{"compound": "L10 MnPd", "space_group": "P4/mmm", "measured": "volume 14.84 Å³/atom (diffraction)", "method": "r²SCAN+rVV10", "cell volume per atom [Å³/atom]": 14.5}
{"compound": "Sr2BeO3", "space_group": "Cmce", "method": "r2SCAN", "cell volume per atom [Å³/atom]": 13.2}
{"compound": "HfMoSb4", "space_group": "Cm", "method": "r²SCAN+rVV10", "cell volume per atom [Å³/atom]": 22.9}
{"compound": "SrCa(CO3)2", "space_group": "Pmc21", "measured": "volume 12.24 Å³/atom (diffraction)", "method": "r²SCAN+rVV10", "cell volume per atom [Å³/atom]": 11.8}
{"compound": "VRh8", "space_group": "I4/mmm", "method": "r2SCAN", "cell volume per atom [Å³/atom]": 13.6}
{"compound": "InAlN2", "space_group": "Pna21", "method": "r2SCAN", "cell volume per atom [Å³/atom]": 12.7}
{"compound": "MgFePt6", "space_group": "Fm-3m", "method": "r2SCAN", "cell volume per atom [Å³/atom]": 14.9}
{"compound": "Ag2HgSnSe2S2", "space_group": "C2", "method": "r²SCAN+rVV10", "cell volume per atom [Å³/atom]": 25.9}
{"compound": "Ba3Sn2", "space_group": "P43212", "method": "r2SCAN", "cell volume per atom [Å³/atom]": 40.2}
{"compound": "Rb2Cu2Cl5", "space_group": "Pnma", "method": "HSE06", "cell volume per atom [Å³/atom]": 32.8}
{"compound": "sarcopside-type Ni3(PO4)2", "space_group": "P21/c", "measured": "volume 10.65 Å³/atom (diffraction)", "method": "r²SCAN+U+rVV10", "cell volume per atom [Å³/atom]": 10.5}
{"compound": "ThRu2Si2", "space_group": "I4/mmm", "method": "r2SCAN", "cell volume per atom [Å³/atom]": 17.3}
{"compound": "MnFe2O4", "space_group": "Imma", "measured": "MnFe2O4 (Fd-3m): volume 10.96 Å³/atom (diffraction)", "method": "r²SCAN+U", "cell volume per atom [Å³/atom]": 11.0}
{"compound": "WC-type CrC", "method": "r2SCAN", "cell volume per atom [Å³/atom]": 8.2}
{"compound": "MgHgTe2", "space_group": "R3m", "method": "r²SCAN+rVV10", "cell volume per atom [Å³/atom]": 34.0}
{"compound": "Al2VSe4", "space_group": "P-3m1", "method": "r²SCAN+rVV10", "cell volume per atom [Å³/atom]": 23.3}